DFT results

| formula | symmetry | system | theory | remark | result | experimental value |
|---|---|---|---|---|---|---|
| Ga7As2P2Sb3 | P1 | - | DFT (PBEsol) | doubtful: the gap is so narrow that the bands may be inverted | harmonic mean of the directional hole effective masses 0.056 mₑ | - |
| AlP | - | (110) film, thickness t ≈ 12 Å | HSE06@PBE | - | computed band gap 1.94 eV | - |
| Ge2Bi3SbTe8 | Pm | sheet, 1 layer | DFT (LDA) | - | conduction band minimum below the vacuum level 4.43 eV | - |
| IrPt3 | P4/mmm | (110) surface, 5.9 Å film | DFT (PBE) | - | mean distance to the closest neighbouring atom 2.704 Å; film thickness t from the outermost nuclear positions 3.888 Å; shortest interatomic distance 2.674 Å | - |
| Hf4CN3 | Pm-3m, no. 221 | - | DFT (PBE) | - | N(E) within ~0.4 eV of EF 0.263 states/eV per atom; modulus of rigidity (Hill average) 170.1 GPa; VRH Young's modulus 418.4 GPa; E_mix (ref. HfN and HfC, both Fm-3m) -48.34 meV per atom; ν (Hill average) 0.230; aggregate compressional wave velocity VP 6.032 km s⁻¹ | - |
| YSc2Al2N5 | Immm, no. 71 | - | DFT (PBEsol) | - | E_form -1.54 eV atom⁻¹ | - |
| PtTe | R-3m | Bi substituting for Pt, 1 in 14 | DFT (PBEsol) | - | a 4.007 Å; length of lattice vector c 19.77 Å; average distance from the dopant site to its 6 nearest neighbors 2.922 Å; lattice volume change on a per-atom basis 1.859 % | - |
| GeSe | - | sheet | DFT (PBEsol) | - | ionization potential 4.28 eV | - |
| InS | P6_3/mmc, no. 194 | sheet, 4 ML | PBE+D3(BJ) | - | electron band mass 0.20 mₑ | - |
| GaAlO3 (0001) surface | R-3, no. 148 | 8.8 Å thick film | PBE0@PBE | - | computed smallest direct gap 6.279 eV | GaAlO3 (alloy, R-3c): band gap = 6.45 eV (film, XPS energy-loss onset) |
| SnPb3O4 | I4mm | - | HSE06@PBE | - | computed smallest direct gap 2.647 eV | - |
| Mo3ReS8 | Pmm2, no. 25 | - | DFT (LDA) | doubtful: it includes the strain energy of another functional's geometry | E_form -0.94 eV atom⁻¹ | - |
| BiSbSe3 | R3m, no. 160 | sheet, 2 ML | DFT (LDA) | - | computed band gap 0.35 eV | - |
| TaTe4 (110) surface | P4/mcc, no. 124 | 18.4 Å thick film | PET-OMAD-S (machine-learned potential) | - | specific surface energy 0.23 J m-2 | - |
| rock-salt TiN | Fm-3m | - | DFT (LDA) | - | E_form -2.19 eV atom⁻¹ | formation enthalpy = -337.9 kJ/mol (fcc metal lattice, 298 K) |
| Ga2Al3Sb5 | Cm, no. 8 | - | DFT (PBE) | - | E_form -0.16 eV atom⁻¹ | - |